Simulation summary

1. Bi4InSbTe9 in Cm, sheet, 1 layer: PBE+D3(BJ) mean distance to the nearest neighbour 3.032 Å, height between the outermost atoms 7.528 Å, lattice constant a 4.313 Å, lattice constant b 22.36 Å
2. AlIn<sub>2</sub>As<sub>3</sub> in Cm, #8: PW91 calculated gap between filled and empty levels 0.197 eV
3. CoTa<sub>2</sub> in I4/mcm, #140: LDA (remark: doubtful: it includes the strain energy of another functional's geometry) energy of formation -0.3 eV/atom
4. Ag<sub>3</sub>CuBr<sub>4</sub> in P-43m, #215: GFN1-xTB (tight binding) volume 30 Å³/atom
5. ReSTe in F-43m, #216: PBEsol volume 21 Å³/atom; vs experiment: volume 21.19 Å³/atom (diffraction)
6. rock-salt NaBr in Fm-3m, #225: PBE longitudinal speed of sound in a polycrystal 3.318 km/s, transverse speed of sound in a polycrystal 1.895 km/s, elastic Debye temperature 207.8 K; vs experiment: longitudinal speed of sound 3.284 km/s (298 K), transverse speed of sound 1.912 km/s (NaCl structure, polycrystal, derived from elastic constants and density, VRH average), Debye temperature 224 K (calorimetric, from low-temperature T^3 dependence)
7. ordered Hf<sub>0.5</sub>Zr<sub>0.5</sub>N in Pmma, #51, Pb replacing Hf (PbHf), x_Pb = 12.5%: LAK density of states within about 0.4 eV of the Fermi level 0.235 states/eV per atom
8. TiVMo2O8 in P-1: r2SCAN+rVV10 density of states within about 0.4 eV of the Fermi level 0.367 states/eV per atom, spin polarisation near the Fermi level 42.15 %, largest spin moment on one atom 1.196 μB